rVV10 run on 2H-molybdenum diselenide finished: atomic volume = 21.4 A^3/atom
rVV10 run on Ba2YInTe5 (Cmc21) finished: atomic volume = 37.4 A^3/atom [measured: volume 35.49 Å³/atom (153 K, diffraction)]
vdW-DF3-opt2 run on CePt (Cmcm) finished: atomic volume = 23.1 A^3/atom [measured: volume 23.78 Å³/atom (diffraction)]
AM05 run on diopside (calcium magnesium metasilicate) finished: atomic volume = 11.1 A^3/atom [measured: volume 10.98 Å³/atom (diffraction)]
optB88-vdW run on rock-salt PbSe (Fm-3m) finished: atomic volume = 29.8 A^3/atom [measured: volume 28.45 Å³/atom (120 K, diffraction)]
hybrid DFT (HSE06) run on CASN (Cc) finished: atomic volume = 11.6 A^3/atom
DFT (LDA) run on layered monoclinic germanium disulfide finished: atomic volume = 24.1 A^3/atom [measured: volume 25.78 Å³/atom (diffraction)]
vdW-DF-cx run on holmium orthovanadate (I4_1/amd) finished: atomic volume = 13.1 A^3/atom [measured: volume 12.98 Å³/atom (diffraction)]
revTPSS run on monoclinic TlGaSe2 (C2/c) finished: atomic volume = 28.3 A^3/atom [measured: volume 28.00 Å³/atom (diffraction)]
DFT-PBE run on neodymium hexaboride (Pm-3m) finished: atomic volume = 10.1 A^3/atom [measured: volume 10.05 Å³/atom (diffraction)]
vdW-DF-cx run on aluminum arsenide finished: atomic volume = 22.9 A^3/atom [measured: volume 22.67 Å³/atom (diffraction)]
DFT (r2SCAN) run on tolbachite (copper(II) chloride) finished: atomic volume = 22.9 A^3/atom [measured: volume 21.92 Å³/atom (diffraction)]